First-principles data

- CoAgCu3 intermetallic (space group #107), under biaxial strain of +0.8% in the (001) plane: PET-OMat-S (machine-learned potential) volume per atom 12.9 Å³/atom
- CdHg3S4 (space group P3m1): DFT-PBEsol volume per atom 25.4 Å³/atom
- TiO2 (space group P6422), -2% biaxial strain in the (0001) plane: DFT-PBEsol volume per atom 19.4 Å³/atom; vs measured: unstrained TiO2 (P42/mnm): volume 10.39 Å³/atom (300 K, diffraction)
- hafnium rhodium germanide HfRhGe (space group #189), under biaxial strain of +2.25% in the (0001) plane: PET-OMAD-S (machine-learned potential) volume per atom 16.3 Å³/atom
- Nb4As3P (space group #5), under biaxial strain of +1.6% in the (010) plane: PET-MAD-S 1.6+D3(BJ) (machine-learned potential) volume per atom 17.1 Å³/atom
- Al4P3As (space group #6): GFN1-xTB (tight binding) volume per atom 21.4 Å³/atom
- WTaSi4 (space group Cmmm): DFT-PBE volume per atom 14.2 Å³/atom
- yttrium scandium aluminum nitride Y6ScAlN8 (space group #12): DFT-PBEsol volume per atom 13.2 Å³/atom
- InI3 (space group P21/c), -1.5% biaxial strain in the (001) plane: r2SCAN+D3(BJ) volume per atom 43.4 Å³/atom
- Ca3CTe (space group #221): RPBE volume per atom 26.3 Å³/atom
- t-platinum dibismuthide: PET-MAD-S 1.6 (machine-learned potential) volume per atom 26.6 Å³/atom; vs measured: PtBi2 (Pa-3): volume 25.09 Å³/atom (diffraction)
- NiSi2 (space group Fm-3m), +3% biaxial strain in the (111) plane: GFN1-xTB (tight binding) volume per atom 15.4 Å³/atom; vs measured: unstrained NiSi2 (Fm-3m): volume 13.17 Å³/atom (diffraction)
- zinc (space group #220): DFT (r2SCAN) volume per atom 15.3 Å³/atom; vs measured: Zn (P63/mmc): volume 15.21 Å³/atom (diffraction)
- Sn2SiGeSe8 (space group #47): DFT-PBEsol volume per atom 24.9 Å³/atom
- HfSiC2 (space group P3m1), -2% uniaxial strain along [0001]: MACE-MPA-0 (machine-learned potential) (remark: doubtful: it relaxed to a cell whose proportions differ from the given one's by over 8%) volume per atom 12.9 Å³/atom
- BaZnOS (space group Cmcm), -1% uniaxial strain along [100]: MACE-MPA-0 (machine-learned potential) volume per atom 20.2 Å³/atom; vs measured: unstrained BaZnOS (Cmcm): volume 19.47 Å³/atom (240 K, diffraction)
- Al3BN4 (space group #8): PET-OMat-S (machine-learned potential) volume per atom 9.5 Å³/atom
- Cu2Cd2S3Se (space group #8): DFT-PBEsol volume per atom 21.3 Å³/atom
- lead tin titanium oxide Pb2SnTi3O9 (space group #123), under 2 GPa pressure: MACE-MPA-0 (machine-learned potential) volume per atom 12.3 Å³/atom
- W3NbS7Se (space group #156): GFN1-xTB (tight binding) volume per atom 17.1 Å³/atom
- barium manganese sulfide BaMnS3 (space group #194): MACE-MPA-0 (machine-learned potential) volume per atom 22.1 Å³/atom
- RePt9 intermetallic (space group #187): PET-OMAD-S (machine-learned potential) volume per atom 15.0 Å³/atom
- gallium aluminum nitride GaAl6N7 (space group #160): DFT-PBEsol volume per atom 10.6 Å³/atom
- sodium scandium arsenide Na3ScAs2 (space group #65), under 8 GPa pressure: PET-MAD-S 1.6 (machine-learned potential) (remark: doubtful: it relaxed to a cell whose proportions differ from the given one's by over 8%) volume per atom 24.4 Å³/atom